Calculated properties

Compound & Space group & Functional & Shear modulus G [GPa] & Young's modulus of elasticity [GPa] & lab value \\
\hline
RuSi₄P₄ & P1, No. 1 & r2SCAN+rVV10 & 97 & 233 & - \\
double perovskite InBa₂SbO₆ & - & r²SCAN & 90 & 225 & - \\
Cr₁₀SrO₁₅ & Cmce, No. 64 & r2SCAN+U & 85 & 219 & - \\
Hg₄SeS₃ & Pmn2₁, No. 31 & r2SCAN+rVV10 & 13 & 35.4 & - \\
Ru₂O₅ & C2/c, No. 15 & r²SCAN & 97.2 & 245 & - \\
Lu₂BaO₄ & Pnma, No. 62 & r2SCAN+rVV10 & 72 & 185 & - \\
Fe5Si3 & R-3m & r²SCAN & 155 & 386 & Fe5Si3 (P63/mcm): Young's modulus 225 GPa (polycrystal, 273 K, flexural resonance) \\
Mn₁₂Ge₄N₃ & P4/m, No. 83 & r²SCAN & 48 & 122 & - \\
Ni₇B₃ & P6₃mc, No. 186 & r²SCAN & 74 & 202 & - \\
Al₂SiTe & I-42d, No. 122 & r²SCAN & 33 & 83 & - \\
PtCaSi₃ & I4mm, No. 107 & r²SCAN & 48.8 & 128 & - \\
Mn2Sn & P63/mmc & r²SCAN & 30 & 79 & - \\